CoRuAl (space group F-43m)
functional: LDA
volume: 14.7 Å³/atom

LiCoSc2 (space group Fm-3m), on the lattice of LiRhSc2
functional: r²SCAN
net moment: 0.11 μB/atom

monoclinic NiZnS$_{2}$ (space group C2/m, #12)
functional: PET-OMat-S (machine-learned potential)
shear modulus (Hill average): 25.33 GPa
Young's modulus (Hill average): 66.26 GPa
Poisson's ratio (Hill average): 0.308
longitudinal speed of sound in a polycrystal: 4.422 km/s
transverse speed of sound in a polycrystal: 2.329 km/s
elastic Debye temperature: 303.1 K

monoclinic Fe$_{2}$CoCu (space group P2/m, #10), lattice fixed to that of Fe$_{2}$CoPd
functional: PBEsol
density of states within about 0.2 eV of the Fermi level: 0.962 states/eV per atom
mean Fermi velocity: 2.783 10⁵ m/s
spin polarisation near the Fermi level: -61.66 %
largest spin moment on one atom: 2.715 μB

orthorhombic PdNi$_{6}$AgIn$_{4}$ (space group Pmm2, #25)
functional: PBE
density of states within about 0.4 eV of the Fermi level: 0.745 states/eV per atom

tetragonal LaZnSbS (space group P4/nmm, #129), -4.5% biaxial (100) strain at constant perpendicular cell length
functional: PBE
computed band gap: 0.00 eV

tetragonal FeNi$_{3}$ (space group I4/mmm, #139)
functional: PBE
volume: 11.1 Å³/atom
measured: FeNi3 (Pm-3m): volume 11.14 Å³/atom (diffraction)

tetragonal WSi$_{2}$ (tungsten disilicide) (space group P4/mmm, #123), lattice fixed to that of FeSi$_{2}$
functional: PET-OMat-S (machine-learned potential)
lowest optical phonon at the zone centre (negative if imaginary): 238.5 cm⁻¹

Pb$_{2}$SSe, two-dimensional crystal
functional: PBE
remark: doubtful
mean electron mass: 0.13 m_e

tetragonal B$_{2}$TaNbO$_{8}$ (space group I$\bar{4}$m2, #119)
functional: MACE-MPA-0 (machine-learned potential)
shear modulus (Hill average): 135.5 GPa
Young's modulus (Hill average): 341.6 GPa
elastic constant C11: 439.5 GPa
elastic constant C12: 25.44 GPa
elastic constant C13: 178.0 GPa
elastic constant C33: 603.6 GPa

orthorhombic Li$_{2}$FeO$_{3}$ (space group Cmc2$_{1}$, #36), -1% (100) biaxial strain
functional: r²SCAN
net moment: 0.00 μB/atom

monoclinic Co$_{2}$AgPd (space group P2/m, #10)
functional: EAM (force field)
volume: 13.7 Å³/atom

orthorhombic LaMn$_{5}$As$_{3}$ (space group Cmcm, #63)
functional: PBE
energy of formation: -0.41 eV/atom

tetragonal WMoO$_{6}$ (space group P4mm, #99), +2% (001) biaxial strain
functional: HSE06@PBE
computed smallest direct gap: 1.775 eV

sudburyite (PdSb) (space group P63/mmc), +3% biaxial strain in the (10-10) plane
functional: revTPSS
volume: 20.5 Å³/atom
measured: unstrained PdSb (P63/mmc): volume 20.10 Å³/atom (diffraction)

Cd2Zn2S3Se (space group P3m1), +2.4% uniaxial strain along [1-100]
functional: PBE+D3(BJ)
mean electron mass: 0.14 m_e

La2ScGaO6 (space group P4/mmm)
functional: SevenNet-l3i5 (machine-learned potential)
remark: without LO-TO splitting
top optical phonon: 719 cm-1

monoclinic SnMoSe$_{4}$ (space group P2/m, #10)
functional: PBE
density of states within about 0.2 eV of the Fermi level: 0.540 states/eV per atom

CoS2 (space group Pa-3)
functional: PBEsol
density: 5.199 g/cm³
lattice constant a: 5.397 Å
mean distance from the S site to its 3 nearest neighbours: 2.229 Å
measured: density 4.732 g/cm³, a = 5.535 Å (pyrite)

tetragonal SiGe (space group I$\bar{4}$m2, #119), under 2 GPa
functional: r²SCAN
volume: 16.5 Å³/atom

hexagonal TlGaSSe (space group P$\bar{6}$m2, #187)
functional: r2SCAN+D4
mean electron mass: 0.09 m_e

hexagonal HgZnSe$_{2}$ (space group P6$_{3}$mc, #186), P3m1 site ordering, fraction of unlike pairs = 50%
functional: PET-OMAD-S+D3(BJ) (machine-learned potential)
energy relative to the P3m1 order with 25% unlike pairs: -0.430 meV/atom

PbFCl-type bismuth oxybromide
functional: LDA
volume: 19.8 Å³/atom
measured: volume 20.64 Å³/atom (diffraction)

monoclinic Co$_{2}$GeSi (space group P2$_{1}$, #4)
functional: MACE-MPA-0 (machine-learned potential)
volume: 11.5 Å³/atom

rhombohedral HfMoC$_{2}$ (space group R$\bar{3}$m, #166), lattice fixed to that of TiMoC$_{2}$
functional: PBE
density of states within about 0.2 eV of the Fermi level: 0.286 states/eV per atom
mean Fermi velocity: 5.535 10⁵ m/s

monoclinic Ga$_{3}$P$_{2}$N (space group Cc, #9), +1% uniaxial deformation along [100]
functional: PBEsol
mean electron mass: 0.11 m_e

TaSiC2 (space group P3m1)
functional: r²SCAN
computed band gap: 0.00 eV

trigonal Rb$_{2}$PtC$_{2}$ (space group P$\bar{3}$m1, #164)
functional: r²SCAN
remark: doubtful
hole mass (harmonic mean over directions): 0.425 m_e

orthorhombic In$_{2}$GaSb$_{3}$ (space group Imm2, #44)
functional: PET-MAD-S 1.6 (machine-learned potential)
energy of formation: -0.23 eV/atom

monoclinic CaIn$_{2}$C$_{2}$ (space group P2/m, #10), lattice fixed to that of CaGa$_{2}$C$_{2}$
functional: PBE
density of states within about 0.2 eV of the Fermi level: 0.335 states/eV per atom

tetragonal Pb$_{2}$SnZrS$_{2}$O$_{4}$ (space group I4/m, #87)
functional: LDA
density: 7.656 g/cm³
mean distance to the nearest neighbour: 2.301 Å
lattice constant a: 5.684 Å
lattice constant c: 10.10 Å
mean distance from the Pb site to its 8 nearest neighbours: 2.910 Å

orthorhombic Al$_{4}$P$_{3}$As (space group Amm2, #38), -2.4% (001) biaxial strain
functional: LDA
remark: without LO-TO splitting
top optical phonon: 446 cm-1